DFT results

Br<sub>6</sub>Cs<sub>2</sub>LiTh in #166 | r2SCAN+rVV10 | maximum local moment m<sub>max</sub>: 0.28 Bohr magnetons | saturation magnetization: 0.00 T | magnetic energy difference ΔE = E<sub>other</sub> − E<sub>FM</sub> (lowest-energy other order): -2 meV per magnetic atom
Cl<sub>4</sub>W in #12 | r2SCAN+U | volume per atom: 26.7 Å³/atom
2H-CdI<sub>2</sub> in #164 | HSEsol | E<sub>f</sub>: -0.69 eV atom⁻¹; vs measured: formation enthalpy = -203 kJ/mol (CdI2 type)
IK<sub>2</sub>NiO<sub>6</sub> in #1 | r2SCAN+U | E<sub>f</sub>: -1.10 eV atom⁻¹
BNi<sub>6</sub>P<sub>2</sub> in #189 | DFT (r2SCAN) | volume per atom: 10.0 Å³/atom
CdF<sub>5</sub>Rb<sub>3</sub> in #123 | DFT (r2SCAN) | net magnetization: 0.00 μB per atom
La<sub>2</sub>Mn<sub>2</sub>O<sub>10</sub>Sr<sub>5</sub> in #166 | r2SCAN+U | maximum local moment m<sub>max</sub>: 4.13 Bohr magnetons | saturation magnetization: 0.00 T | magnetic energy difference ΔE = E<sub>other</sub> − E<sub>FM</sub> (lowest-energy other order): -68 meV per magnetic atom
Sc3Ni4B4C3 in I4/mmm, no spin | r2SCAN+rVV10 | theoretical energy gap: 0.00 eV
Al<sub>3</sub>AsP<sub>2</sub> in #36 | G₀W₀@r2SCAN | theoretical minimum direct gap minus fundamental gap from G0W0, excluding exciton binding: 0.29 eV
Ag<sub>2</sub>I<sub>3</sub>K in #160 | HSEsol | theoretical energy gap: 1.44 eV
Be<sub>2</sub>Ni<sub>4</sub>Si<sub>5</sub>Ti<sub>4</sub> in #139 | the learned potential PET-OMATPES, at its own relaxed structure and not DFT's | mean atomic volume of the MLFF-optimized structure: 12.33 Å³/atom | formation energy from a machine learning potential at its own optimized geometries: -0.702 eV atom⁻¹ | energy relative to competing phases from a machine-learning potential at its own optimized geometries: 8 meV per atom
ZrFe2P2 in I4/mmm | DFT (r2SCAN) | E<sub>f</sub>: -0.79 eV atom⁻¹
CsCuF<sub>6</sub>Fe in #4 | r2SCAN+rVV10 | theoretical smallest direct band-gap energy E<sub>g</sub>,dir: 1.04 eV
ScMg3 in Pm-3m | DFT (LDA) | volume per atom: 21.5 Å³/atom
thortveitite-type Mn<sub>2</sub>O<sub>7</sub>V<sub>2</sub> | r2SCAN+U | theoretical energy gap: 1.30 eV; vs measured: band gap = 1.75 eV (beta, monoclinic thortveitite-like, powder, UV-vis diffuse reflectance)
LiNa<sub>2</sub>Sn in #216 | DFT (PBEsol) | volume per atom: 23.8 Å³/atom
Ba<sub>2</sub>O<sub>6</sub>ScW in #139 | r2SCAN+U | bulk elastic modulus: 161 GPa
Bi<sub>4</sub>Cu<sub>2</sub>Mn<sub>3</sub>Sr in #164 | DFT (r2SCAN) | maximum local moment m<sub>max</sub>: 4.29 Bohr magnetons | saturation magnetization: 0.63 T | absolute DOS spin polarization at E<sub>F</sub>: 51 % | magnetic energy difference ΔE = E<sub>other</sub> − E<sub>FM</sub> (lowest-energy other order): 4.7 meV per magnetic atom
Ba<sub>5</sub>Co<sub>2</sub>O<sub>10</sub> in #97 | r2SCAN+U | crystallographic density D<sub>x</sub>: 5.03 g/cm^3 | energy relative to competing phases: 174 meV per atom | DOS at the Fermi level: 0.54 per eV per atom
Mn<sub>6</sub>Ni<sub>16</sub>P<sub>7</sub> in #225 | DFT (r2SCAN) | crystallographic density D<sub>x</sub>: 7.59 g/cm^3 | DOS at the Fermi level: 0.41 per eV per atom
CoFe<sub>3</sub>Y<sub>2</sub> in #166 | DFT (r2SCAN) | net magnetization: 1.14 μB per atom
LuUO4 in I4/mcm | DFT (r2SCAN) | theoretical smallest direct band-gap energy E<sub>g</sub>,dir: 1.13 eV
NaNbS2 in P63/mmc | DFT (r2SCAN) | bulk elastic modulus: 83 GPa
F<sub>3</sub>Pb in #132 | DFT (r2SCAN) | crystallographic density D<sub>x</sub>: 6.91 g/cm^3 | cohesive energy of the solid: 3.66 eV atom⁻¹